DFT results

Within PET-OMAD-S (machine-learned potential), monoclinic ordered Sc0.6In0.2Al0.2N (Cm, monoclinic) is found to have a K0 of 204 GPa.

orthorhombic BaPbZr2O6 (Pmm2, orthorhombic) was studied in HSE06@PBE, where its theoretical electronic band gap equals 4.91 eV.

WSSe (Cm) (+3% uniaxial strain along [010], other dimensions held) was studied in GFN1-xTB (tight binding), where its theoretical smallest valence-to-conduction band gap at the same k-point equals 1.850 eV. Measurements on WSSe (alloy, P63/mmc) find an optical gap of 1.77 eV (1 layer, micro-photoluminescence peak).

Within MACE-MPA-0 (machine-learned potential), CdSnO3 (C2/m) (+2.4% biaxial strain in the (100) plane) is found to have a volume of 14.5 Å³ per atom.

Within r²SCAN, SnGeSiS6 (Cc) (-1% biaxial strain in the (001) plane) (remark: doubtful) is found to have an orientationally averaged effective hole mass (harmonic average) of 1.282 m_0.

trigonal PbCdSSe (P3m1, trigonal) (+1% strain applied along the [11-20] axis) was studied in GGA-PBE (remark: doubtful), where its CBM effective mass equals 0.28 m_0.

Within DFT-LDA, hcp Cr (P63/mmc) is found to have an electronic density of states near the Fermi level (within about 0.2 eV) of 1.601 states/eV per atom and an average Fermi velocity of 3.155 10⁵ m/s.

spinel zinc rhodium oxide was studied in GGA-PBE, where its wavenumber of the lowest-lying optical phonon at the Brillouin zone centre (negative if imaginary) equals 157.6 cm-1 and its linear birefringence (e-ray index minus o-ray index) equals 0.000.

Within GGA-PBEsol, a nanosheet of TiZr2S6 (+1.2% in-plane uniaxial strain perpendicular to the shortest lattice vector) is found to have an ionization energy of 6.17 eV.

rhombohedral TaWCN (R3m, rhombohedral) was studied in WC, where its electronic density of states near the Fermi level (within about 0.2 eV) equals 0.317 states/eV per atom and its average Fermi velocity equals 6.738 10⁵ m/s.

Within r²SCAN, cubic perovskite calcium titanate (remark: without LO-TO splitting) is found to have a maximum zone-center phonon frequency (no LO-TO splitting) of 589 cm-1.

Within GGA-PBEsol, orthorhombic zirconium germanate (Cmmm, orthorhombic) is found to have a theoretical electronic band gap of 1.21 eV.

Within GGA-PBEsol, rhombohedral ordered Zr0.75Ti0.25N (R-3m, rhombohedral) is found to have a volume of 11.2 Å³ per atom.

Within HSE06@PBE, β-silicon nitride (P63/m, hexagonal) (biaxially strained by -1% in the (10-10) plane) is found to have a theoretical electronic band gap of 5.92 eV. As measured, unstrained Si3N4 (amorphous) has a band gap of 5.0 eV (approximate value).

trigonal In2BP3 (P3m1, trigonal) was studied in GGA-PBEsol, where its ρ_calc equals 4.481 g/cm3, its average nearest-neighbor distance ⟨dNN⟩ equals 2.259 Å, its a-axis lattice constant equals 3.841 Å, its cell parameter along the c axis equals 19.34 Å and its mean distance d_avg of the 4 nearest atoms from the B site equals 2.202 Å.

orthorhombic ordered Rb0.5Li0.5TaO3 (Amm2, orthorhombic) (biaxially strained by -2% in the (001) plane) was studied in HSE06@PBE, where its theoretical smallest valence-to-conduction band gap at the same k-point equals 4.918 eV.

Within optB88-vdW, GeBi2Te4 (R3m) is found to have a formation enthalpy of -0.20 eV per atom. Experimentally, GeBi2Te4 (R-3m) has a formation enthalpy of -114 kJ/mol, or -0.169 eV/atom.

A nanosheet of germanium telluride (in-plane strain: +1.5%, biaxial) was studied in HSE06@PBE, where its theoretical electronic band gap equals 1.09 eV.

triclinic Mn3CoAg3O8 (P-1, triclinic) was studied in PBE+U, where its a-axis lattice constant equals 5.946 Å, its b lattice parameter equals 6.098 Å and its cell parameter along the c axis equals 6.999 Å.

Within PET-MAD-S 1.6 (machine-learned potential), tetragonal ordered PbS0.25Se0.75 (P4/mmm, tetragonal) is found to have a volume of 28.9 Å³ per atom.

chalcopyrite beryllium silicon nitride was studied in DFT-LDA (remark: doubtful), where its orientationally averaged effective hole mass (harmonic average) equals 0.687 m_0.

In3GaAl3P7 (R3m) was studied in MACE-MPA-0 (machine-learned potential), where its Hill-averaged shear modulus GH equals 36.08 GPa, its Hill-averaged Young's modulus equals 94.05 GPa, its elastic stiffness c11 equals 136.9 GPa, its elastic stiffness c12 equals 55.16 GPa, its elastic stiffness c13 equals 46.63 GPa and its elastic stiffness c33 equals 146.7 GPa.

Within HSE, a nanosheet of lead(II) oxide is found to have a theoretical electronic band gap of 3.55 eV.

Within GGA-PBEsol, tetragonal LiBSiSe4 (I-4, tetragonal) is found to have a θD from the mean sound velocity of 260.6 K.

Within r²SCAN, Pb3ZrTi2O9 (Pmm2) (-1% biaxial strain in the (100) plane) is found to have a theoretical electronic band gap of 2.45 eV.

cubic Zr3Sc (Pm-3m, cubic) was studied in DFT-LDA, where its volume equals 21.5 Å³ per atom.

Within GGA-PBE, trigonal mercuric oxide (P3121, trigonal) is found to have a ρ_calc of 9.723 g/cm3, an average nearest-neighbor distance ⟨dNN⟩ of 2.057 Å, an a-axis lattice constant of 3.776 Å, a cell parameter along the c axis of 8.985 Å and a minimum nearest-neighbour distance for Hg of 2.057 Å. Experimentally, it has a density of 11.14 g/cm³ (trigonal) and a = 3.577, c = 8.681 Å (diffraction).

BaTiO2S (P4/mmm) was studied in GGA-PBEsol, where its CBM effective mass equals 0.36 m_0.

tetragonal Ti2AgZn (P4/mmm, tetragonal) was studied in GGA-PBEsol, where its theoretical electronic band gap equals 0.00 eV.

Within HSE06@PBE, rhombohedral LiYS2 (R-3m, rhombohedral) is found to have a theoretical electronic band gap of 3.03 eV.

Within HSE, tetragonal Li2ZnSnSe4 (I-4, tetragonal) (biaxially strained by +1% in the (001) plane) is found to have a theoretical electronic band gap of 2.41 eV. In experiments on unstrained Li2ZnSnSe4 (monoclinic, Pc), the band gap is 2.0 eV.

wurtzite gallium arsenide (under biaxial strain of +2.4% in the (0001) plane, other dimensions fixed) was studied in PBE+D3(BJ), where its E(ε) − E(0) equals 13.71 meV/atom and its average in-plane normal stress (+ tensile, − compressive) equals 3.730 GPa.